Q: What does DFT (LDA) give for MgInBr$_2$Cl (P4/mmm) (uniaxial strain ε = +3% along [110])?
A: The energy relative to the unstrained cell is 2.743 meV/atom and the uniaxial stress, positive in tension is 1.183 GPa.

Q: What does TPSS give for L11 PtCu (R-3m) (at 3 GPa)?
A: The density of states within about 0.2 eV of the Fermi level is 0.414 states/eV per atom and the mean Fermi velocity is 7.614 10⁵ m/s.

Task: estimate the MS-B86bl result for LuScSe$_2$ (P4/mmm) (remark: doubtful: the cell isn't fully relaxed).
Answer: volume 21.5 Å³ per atom

Task: estimate the DFT (LDA) result for LaZn$_2$AlGe (Imm2).
Answer: volume 18.6 Å³ per atom

Task: estimate the OFR2 result for Mo$_2$BP (P6$_3$/mmc) (keeping the Ta$_2$BP lattice).
Answer: density of states within about 0.2 eV of the Fermi level 0.675 states/eV per atom

Task: estimate the optPBE-vdW result for HgB$_2$C$_8$N$_8$ (P$\bar{3}$m1).
Answer: volume 16.9 Å³ per atom

Task: estimate the DFT-r2SCAN result for B19 MoRh (uniaxial strain ε = -1.2% along [010]).
Answer: density of states within about 0.2 eV of the Fermi level 0.765 states/eV per atom, mean Fermi velocity 5.321 10⁵ m/s, energy relative to the unstrained cell 3.396 meV/atom and uniaxial stress, positive in tension -6.142 GPa

Q: What does PET-OMAD-S (machine-learned potential) give for Al$_5$P$_2$As$_3$ (I$\bar{4}$m2)?
A: The volume is 21.9 Å³ per atom.

Q: What does DFT-r2SCAN give for Mo$_2$Cu$_3$Ni (P$\bar{6}$m2)?
A: The elastic constant C33 is 328.3 GPa, the elastic constant C44 is 52.98 GPa, the Poisson's ratio (Hill average) is 0.398, the longitudinal speed of sound in a polycrystal is 5.227 km/s, the transverse speed of sound in a polycrystal is 2.155 km/s and the elastic Debye temperature is 309.1 K.

Q: What does r2SCAN+rVV10 give for Cs$_2$AlVTe$_4$ (C2)?
A: The theoretical band gap is 0.82 eV.

Task: estimate the DFT-PBEsol result for Zr$_4$Rh$_4$Bi$_3$Sb (P$\bar{4}$3m).
Answer: hole mass (harmonic mean over directions) 0.391 m_e, shear modulus (Hill average) 59.80 GPa, Young's modulus (Hill average) 157.1 GPa, highest zone-centre vibration of the computed cell 211.1 cm⁻¹, energy of mixing from ZrRhSb and ZrRhBi in the F-43m structure 1.442 meV/atom and Poisson's ratio (Hill average) 0.314

Q: What does DFT-PBEsol give for CuIn3As2S2 (P-4m2) (remark: without LO-TO splitting)?
A: The highest zone-center phonon frequency is 293 cm⁻¹.

Q: What does DFT-r2SCAN give for BaGa$_2$O$_4$ (P2$_1$)?
A: The volume is 15.8 Å³ per atom.

Task: estimate the rVV10 result for CuC$_2$N$_2$S$_2$ (P$\bar{1}$) (remark: not the ground state).
Answer: net magnetic moment 0.14 μB per atom

Task: estimate the DFT-HSE06 result for ZrOsIrAl (F$\bar{4}$3m) (keeping the TiOsIrAl lattice).
Answer: theoretical smallest direct gap 1.360 eV

Task: estimate the DFT-r2SCAN result for BiO$_2$ (C2/c) (+3% uniaxial deformation along [001], cell otherwise fixed).
Answer: lowest optical phonon at the zone centre (negative if imaginary) 50.95 cm⁻¹, mean electronic relative permittivity 6.378 and long-wavelength refractive index (mean over directions) 2.526

Task: estimate the BEEF-vdW result for monoclinic ZrO$_2$ (uniaxial strain ε = -1.2% along [010]).
Answer: theoretical band gap 3.79 eV
Experimentally, unstrained ZrO2 (P21/c) has a band gap of 5.5 eV.

Task: estimate the DFT (LDA) result for ZrCuIn (F-43m).
Answer: formation energy -0.31 eV per atom

Task: estimate the MACE-MPA-0 (machine-learned potential) result for InBiTa$_2$O$_8$ (P$\bar{1}$) (under biaxial strain of -0.8% in the (001) plane).
Answer: volume 13.1 Å³ per atom

Task: estimate the DFT-PBEsol result for HgBe2SSe2 (P3m1).
Answer: bulk modulus 68 GPa

Task: estimate the DFT-PBEsol result for Zn$_3$CdAs$_8$ (P$\bar{3}$m1).
Answer: bulk modulus 68 GPa

Q: What does DFT-r2SCAN give for Ti$_3$Mg$_5$ (Pmmm)?
A: The lowest optical phonon at the zone centre (negative if imaginary) is 144.9 cm⁻¹.

Q: What does DFT-HSE06 give for Ag$_3$IrAu$_2$ (P4/mmm) (remark: doubtful: it includes the strain energy of another functional's geometry)?
A: The formation energy is 0.21 eV per atom.

Q: What does DFT-r2SCAN give for PtAg (P$\bar{6}$m2)?
A: The density is 15.65 g/cm³, the mean distance to the nearest neighbour is 2.785 Å, the lattice constant a is 2.785 Å, the lattice constant c is 4.785 Å and the mean distance from the Pt site to its 12 nearest neighbours is 2.834 Å.